BaSr₇Ti₈O₂₄ (Pm-3m), substitutional Na on the Sr site (site 3 of 3), 1 out of 7; PBEsol+U; calculated widest gap near the Fermi level: 2.404 eV; calculated gap between filled and empty levels: 0.000 eV
MgCd3Sn2O6 (Pm), Sb substituting for Sn (site 2 of 2), 1 in 8; HSE06+D3(BJ); calculated widest gap near the Fermi level: 0.769 eV; calculated gap between filled and empty levels: 0.000 eV
Mg₂Zn₄S₃Se₃ (Pm); r2SCAN+rVV10; calculated widest gap near the Fermi level: 2.411 eV; calculated gap between filled and empty levels: 2.411 eV
2H delafossite YCuO₂, substitutional Co on the Cu site, 1 out of 8; HSE; calculated widest gap near the Fermi level: 3.004 eV; calculated gap between filled and empty levels: 3.004 eV; net spin moment of the cell: 2 μB; largest spin moment on one atom: 2.017 μB [experiment: undoped YCuO2 (phase not stated): optical gap = 3.5 eV]
SrSc₂Te₄ (P2₁/m), substitutional Bi on the Te site (next to 3 Sc), 1 out of 16; HSE; calculated widest gap near the Fermi level: 0.221 eV; calculated gap between filled and empty levels: 0.000 eV
β-Ga2O3 (C2/m), P substituting for Ga (6-fold site), 1 in 16; HSE (remark: doubtful); calculated widest gap near the Fermi level: 2.214 eV [experiment: undoped Ga2O3 (beta, monoclinic, C2/m): band gap = 4.6 eV (powder, 300 K, diffuse reflectance)]
In₂Al₅As₆Sb (Cm), neutral As-on-Al antisite defect (site 2 of 5), 42-atom supercell; HSE; calculated widest gap near the Fermi level: 0.994 eV; calculated gap between filled and empty levels: 0.994 eV
Sr₃Ga₃N₅ (P-1), substitutional P on the N site (site 2 of 5), 1 out of 20; DD-r2SCANH; calculated widest gap near the Fermi level: 2.917 eV; calculated gap between filled and empty levels: 2.917 eV
Mg₃Pb₅S₈ (Amm2), substitutional Be on the Mg site (site 1 of 2), 1 out of 6; r²SCAN; calculated widest gap near the Fermi level: 1.650 eV; calculated gap between filled and empty levels: 1.650 eV
Cd₅S₂SeTe₂ (Cm), neutral Se-on-S antisite defect (site 1 of 2), 30-atom supercell; HSE; calculated widest gap near the Fermi level: 1.316 eV; calculated gap between filled and empty levels: 1.316 eV
HfTi₃O₈ (Immm); HSE; calculated widest gap near the Fermi level: 3.522 eV; calculated gap between filled and empty levels: 3.522 eV
Na2CdSiSe4 (I-4), Bi substituting for Si, 1 in 4; HSE12s; calculated widest gap near the Fermi level: 1.397 eV; calculated gap between filled and empty levels: 0.588 eV; net spin moment of the cell: 1 μB; largest spin moment on one atom: 0.140 μB
TiSn₂S₆, substitutional vanadium on the Sn site in a sheet, with 12.5% vanadium; N12-SX (remark: doubtful); calculated widest gap near the Fermi level: 1.316 eV
CdGa₂Se₂Te₂ (P1), substitutional Pb on the Ga site (site 1 of 2), with 10% lead; r2SCANh; calculated widest gap near the Fermi level: 0.906 eV; calculated gap between filled and empty levels: 0.788 eV; net spin moment of the cell: 1 μB; largest spin moment on one atom: 0.160 μB
orthorhombic MgSiN₂, substitutional Cd on the Mg site, 1 out of 8; GGA-PBEsol; calculated widest gap near the Fermi level: 3.425 eV; calculated gap between filled and empty levels: 3.425 eV [experiment: undoped MgSiN2 (wurtzite-type superstructure, orthorhombic, Pna21): band gap = 5.6 eV (powder, X-ray absorption and emission spectroscopy)]
Ba₂LaTaO₆ (R-3), substitutional Te on the Ta site, 1 out of 4; GGA-PBEsol; calculated widest gap near the Fermi level: 1.920 eV; calculated gap between filled and empty levels: 0.000 eV
Rb₂ZnPo₂ (Ibam), substitutional Ga on the Zn site, 1 out of 6; SOGGA (remark: doubtful: the moment doesn't fit the electron count, so bands are partly filled on this k-mesh); calculated widest gap near the Fermi level: 0.856 eV; calculated gap between filled and empty levels: 0.000 eV
ZnBF₅ (C2/c), substitutional Cd on the Zn site, 1 out of 4; revPBE0; calculated widest gap near the Fermi level: 8.308 eV; calculated gap between filled and empty levels: 8.308 eV
P, substitutional O atom in a sheet, 1 out of 48; EV93; calculated widest gap near the Fermi level: 0.850 eV; calculated gap between filled and empty levels: 0.000 eV
stannite-type Cu₂ZnSnS₄, substitutional Mn on the Sn site, 1 out of 4; r2SCAN+rVV10 (remark: doubtful: the moment doesn't fit the electron count, so bands are partly filled on this k-mesh); calculated widest gap near the Fermi level: 0.240 eV; calculated gap between filled and empty levels: 0.000 eV
SiO₂ (P6₃22), substitutional Li on the Si site, 1 out of 12; GW (G0W0 from r2SCAN); calculated widest gap near the Fermi level: 3.861 eV [experiment: undoped SiO2 (phase not stated): band gap = 9.0 eV (indirect)]
RbKNaSb (F-43m), neutral Na-site vacancy, 32-atom supercell; GGA-PBEsol (remark: doubtful: the moment doesn't fit the electron count, so bands are partly filled on this k-mesh); calculated widest gap near the Fermi level: 0.799 eV; calculated gap between filled and empty levels: 0.000 eV
Cs₂AuH₅ (I4mm); LDA; calculated widest gap near the Fermi level: 1.443 eV; calculated gap between filled and empty levels: 1.284 eV
In₅Ga₃Se₅S₃ (P3m1); DD-r2SCANH; calculated widest gap near the Fermi level: 1.710 eV; calculated gap between filled and empty levels: 1.710 eV